First-principles data

formula; space group; system; functional; remark; result; experimental value
monoclinic ordered In0.4Al0.6As0.8Sb0.2; Cm; fixed Ga2Al3As4Sb cell; PBEsol+D3; doubtful; mean electron effective mass 0.09 electron masses; -
cubic SnBi; Fm-3m; +1% axial strain in the [110] direction; RPBE; -; theoretical band gap 0.00 eV; -
monoclinic NaOH; P21/m; -; PBEsol; -; "shortest distance from Na to its first shell of neighbours 2.314 Å; longest distance from Na to its first shell of neighbours 2.763 Å"; -
rhombohedral Ti8C5; R-3m; (11-20) in-plane biaxial strain of -0.5%; PET-OMat-S (machine-learned potential); -; volume 12.4 Å³ per atom; -
rhombohedral In7N4P3; R3m; -; PBE; doubtful: it includes the strain energy of another functional's geometry; formation energy 0.06 eV per atom; -
GeSb2Te4; I-4m2; at 1 GPa; LDA; -; volume 29.6 Å³ per atom; -
AlBSb2; R3m; at 3 GPa; r2SCAN; -; volume 22.9 Å³ per atom; -
hexagonal ordered Ba0.5Sr0.5ZnGe; P-6m2; -; MACE-MPA-0 (machine-learned potential); without LO-TO splitting; highest zone-center phonon frequency 167 cm⁻¹; -
orthorhombic GaB3Sb4; Amm2; -; PBEsol; -; elastic Debye temperature 374.1 K; -
cubic SiIn; Fm-3m; -; PET-OMAD-S (machine-learned potential); -; energy relative to the I-4m2 structure 19.66 meV/atom; -
bismuth-II; -; -; PBEsol; -; "density 10.74 g/cm³; mean distance to the nearest neighbour 3.177 Å; lattice constant a 6.931 Å; lattice constant b 6.057 Å; lattice constant c 3.342 Å; β of the conventional cell 112.9 °"; Bi (rhombohedral A7, R-3m): density = 9.803 g/cm³ (298 K)
CaMg2Bi2; P-3m1; -1.5% uniaxial strain along [0001]; LDA; -; "hole mass (harmonic mean over directions) 0.110 m_e; energy relative to the unstrained cell 1.211 meV/atom; uniaxial stress, positive in tension -0.850 GPa"; unstrained CaMg2Bi2 (P-3m1): hole mass = 0.46 m_e (single crystal, density-of-states mass from room-temperature Seebeck and Hall data)
tetragonal Pt2CoFe; I-4m2; fixed FeCoNi2 cell; PBEsol; -; "density of states within about 0.2 eV of the Fermi level 1.162 states/eV per atom; mean Fermi velocity 2.736 10⁵ m/s; spin polarisation near the Fermi level 6.05 %; largest spin moment on one atom 2.294 μB"; -
orthorhombic ordered Si0.5Ge0.5; Pmma; (010) in-plane biaxial strain of -1%; rSCAN; -; theoretical band gap 0.54 eV; Si0.5Ge0.5 (alloy, amorphous): optical gap = 1.43 eV (film, hydrogenated a-Si,Ge:H, about 50 at.% Ge, magnetron sputtered, Tauc plot)
monoclinic Ni4WTi; C2/m; +2% biaxial strain in (010), no Poisson relaxation; PBE; -; theoretical band gap 0.00 eV; -
monoclinic AlGa5P5As; Cm; at a pressure of 1.5 GPa; HSE06@PBE; -; theoretical band gap 1.20 eV; -